Computed values

HfZrO4 in P-4m2, +0.8% uniaxial strain along [001] by GW (G0W0@LDA) → calculated minimum direct band gap 6.232 eV
AlTaO4 in No. 88 by HSE06@PBE → calculated minimum direct band gap 5.565 eV
CsCl-type RbBr in Pm-3m, +1.5% uniaxial strain along [110] by r2SCANh → calculated minimum direct band gap 5.731 eV [experiment: unstrained RbBr (Fm-3m): band gap = 7.2 eV]
AlN, pressurized to 10 GPa by HSE06@PBE → calculated minimum direct band gap 5.902 eV [experiment: AlN (wurtzite, P63mc) at ambient pressure: band gap = 6.2 eV (300 K, direct)]
InAlAsP in Pmm2, +1% uniaxial strain along [100] by PBE0@PBE → calculated minimum direct band gap 2.260 eV
Hf3Zr2S10 in No. 12 by HSE06@PBE → calculated minimum direct band gap 1.860 eV
alpha-HgI2, -2.4% isotropic strain within the (001) plane by PBEsol0 → calculated minimum direct band gap 2.655 eV [experiment: unstrained HgI2 (tetragonal, P42/nmc): band gap = 2.13 eV (298 K)]
CuAlW2O8 in No. 15 by GGA-PBE → calculated minimum direct band gap 1.024 eV